Calculated properties

VHfS4 (I-4), spins ferromagnetic by r2SCAN meta-GGA → DOS spin polarization near EF 98.71 %, maximum local spin moment 0.987 μB
FeSn2 (iron distannide) (Fddd) by GGA-PBEsol → DOS spin polarization near EF -26.13 %, maximum local spin moment 1.737 μB; vs lab value: FeSn2 (tetragonal, I4/mcm): ordered moment = 1.6 μB (for Fe, neutron diffraction)
Ti4NbCo5 (P4/mmm), at 12 GPa by r2SCAN meta-GGA → DOS spin polarization near EF 33.17 %
Sc5Co4Si (P4/mmm) by WC (remark: doubtful) → DOS spin polarization near EF 39.03 %
Cu4Ni2SiGeO10 (Cm), +0.75% uniaxial strain along [001] by GGA-PBEsol → DOS spin polarization near EF -9.55 %, maximum local spin moment 1.535 μB
Rb2MoWCl12 (R-3m), +4.5% biaxial strain in the (0001) plane by MGGAC → DOS spin polarization near EF 92.42 %, maximum local spin moment 1.240 μB
Pd3Co4Ni (Pm) by GGA-PBEsol → DOS spin polarization near EF -72.23 %, maximum local spin moment 1.949 μB
NdPt2SiGe (I4mm), +1.2% shear strain between [001] and [100] by GGA-PBEsol → DOS spin polarization near EF 49.99 %, maximum local spin moment 3.036 μB, strain energy Es 0.333 meV/atom, shear stress 0.627 GPa
PrNi5 (P6/mmm), +1.6% biaxial strain in the (0001) plane by GGA-PBEsol (remark: doubtful) → DOS spin polarization near EF 78.88 %, maximum local spin moment 1.735 μB, strain energy Es -42.05 meV/atom
Cr3Fe (Cmcm), -0.8% biaxial strain in the (001) plane by GGA-PBEsol → DOS spin polarization near EF 50.68 %, maximum local spin moment 1.038 μB, strain energy Es 2.184 meV/atom, ⟨σ∥⟩ (tension positive) -3.801 GPa
PuAl2 (Fd-3m) by r2SCAN meta-GGA (remark: not the ground state) → DOS spin polarization near EF 59.66 %, maximum local spin moment 5.206 μB
TiPt6Ge6 (P6/mmm) by r2SCAN meta-GGA → DOS spin polarization near EF 19.99 %, maximum local spin moment 1.043 μB
Ti2V2SSe7 (P3m1), on the lattice of Ti2Mo2SSe7 by r2SCAN+D3(BJ) → DOS spin polarization near EF 10.41 %, maximum local spin moment 1.143 μB
HfFe2Al (P4/mmm), P4/mmm order with 67% unlike pairs by TM (remark: doubtful) → DOS spin polarization near EF -46.53 %
UCo6Ge6 (P6/mmm), +2.4% uniaxial strain along [11-20], other dimensions held by GGA-PBEsol → DOS spin polarization near EF 28.64 %, maximum local spin moment 1.584 μB, strain energy Es 6.810 meV/atom, σ_uniaxial (tensile > 0) 6.603 GPa
CoAu7 (Fm-3m) by GGA-PBEsol (remark: not the ground state) → DOS spin polarization near EF -57.40 %, maximum local spin moment 1.818 μB
Rh2Ni3 (I4/mmm) by GGA-PBEsol → DOS spin polarization near EF -12.03 %, maximum local spin moment 0.349 μB, magnetocrystalline anisotropy energy E_MCA (positive favors an easy axis) 0.040 meV/atom, MAE density (easy axis if positive) 0.543 MJ/m³, local orbital moment on the most magnetic species 0.024 μB
Cr5Ir (P4/mmm), +3% biaxial strain in the (001) plane by AM05 (remark: doubtful: the smearing may have much effect on the result) → DOS spin polarization near EF 9.65 %, maximum local spin moment 0.748 μB
Sr2IrO4 (distrontium iridium tetroxide) (I4/mmm) by r2SCAN meta-GGA → DOS spin polarization near EF -51.83 %, elastic constant C13 69.72 GPa, elastic constant C33 268.4 GPa, elastic constant C44 61.42 GPa, maximum local spin moment 0.492 μB, ν_VRH 0.301; vs lab value: Sr2IrO4 (tetragonal layered perovskite, I41/acd): ordered moment = 0.36 μB (single crystal, for Ir, single-crystal neutron scattering)
NaCrF6 (Fm-3m) by r2SCAN meta-GGA → DOS spin polarization near EF 100 %, maximum local spin moment 1.137 μB
ErCoC (P42/mmc), +0.8% uniaxial strain along [100] by GGA-PBEsol → DOS spin polarization near EF -76.20 %, maximum local spin moment 2.671 μB, σ_uniaxial (tensile > 0) 2.651 GPa
Ce2PdPt5Al4 (Cmmm), on the lattice of Ca2PdPt5Al4 by HSEsol → DOS spin polarization near EF 4.16 %, maximum local spin moment 0.993 μB
NiAgB2Br8 (P-3m1) by vdW-DF-C09 → DOS spin polarization near EF -98.70 %, maximum local spin moment 0.852 μB
MnZnCd2In3 (C2/m) by GGA-PBEsol → DOS spin polarization near EF -8.03 %, maximum local spin moment 3.546 μB
SrRh2O6 (P-31m) by TM → DOS spin polarization near EF 25.48 %, maximum local spin moment 0.513 μB
Cr5AlSi4 (P4/mmm) by OFR2 (remark: doubtful) → DOS spin polarization near EF -44.52 %
RbCuScF6 (P312), on the lattice of RbCuAlF6 by rSCAN → DOS spin polarization near EF -100 %, maximum local spin moment 0.778 μB
Mn3Fe3Ga2 (Pmmm) by r2SCAN meta-GGA → DOS spin polarization near EF -0.61 %, maximum local spin moment 3.013 μB
MnCo3Ga2 (P-3m1), -1.2% uniaxial strain along [1-100] by GGA-PBEsol (remark: doubtful) → DOS spin polarization near EF 39.97 %
Cr4Co8Sn3Si (R-3m) by GGA-PBEsol (remark: doubtful: the average over energy may be far from the value at the Fermi level itself, and can even change the other way) → DOS spin polarization near EF 72.35 %
K3NiO2 (P4_2/mnm), -3% biaxial strain in the (110) plane by r2SCAN meta-GGA → DOS spin polarization near EF -100 %, maximum local spin moment 0.788 μB
Co2Ga2Se5 (P-3m1) by optB88-vdW → DOS spin polarization near EF 46.65 %, maximum local spin moment 1.041 μB